When Sr2PdO3 (Immm) (+2.4% biaxial strain in the (001) plane) is calculated with PBE, the volume is 16 Å^3/atom. As measured, unstrained Sr2PdO3 (Immm) has a volume of 15.10 Å³/atom (diffraction).